pyrite-type osmium ditelluride by revPBE+D3 -> average volume per atom 21.6 A^3/atom; vs experiment: volume = 21.81 Å³/atom (diffraction)
half-Heusler titanium nickel tin [F-43m, #216] by HSE06+D3 -> θ_Debye 437 K; vs experiment: Debye temperature = 417 K (calorimetric, low-temperature specific heat)
monoclinic hexavanadium tridecaoxide [C2/m, #12] by optB86b-vdW -> average volume per atom 11.4 A^3/atom; vs experiment: volume = 11.49 Å³/atom (diffraction)
orthorhombic BaFe2Se3 [Pnma, #62] by r2SCAN+rVV10 -> calculated E_gap 1.03 eV; vs experiment: band gap = 0.25 eV (single crystal, 300 K, optical conductivity onset from reflectivity)
PrLuSe3 [Cmcm] by vdW-DF2 -> ΔEf -1.92 eV atom⁻¹
IrS2 [Pnma] by LAK -> ΔEf -0.49 eV atom⁻¹; vs experiment: formation enthalpy = -34.6 kcal/mol, or -0.5 eV/atom (298 K)
monoclinic Rb5Li6B11O22 [C2, #5] by PBE0 -> cell parameter a 11.717 Å, lattice parameter b 7.105 Å, unit cell dimension c 13.890 Å, angle β between lattice vectors a and c 107.75 degrees
zinc-blende aluminium phosphide by r2SCAN+D3 (remark: of the electrons alone, at long wavelengths) -> refractive index 2.70, Δn 0.000; vs experiment: refractive index = 3 (zincblende, 298 K)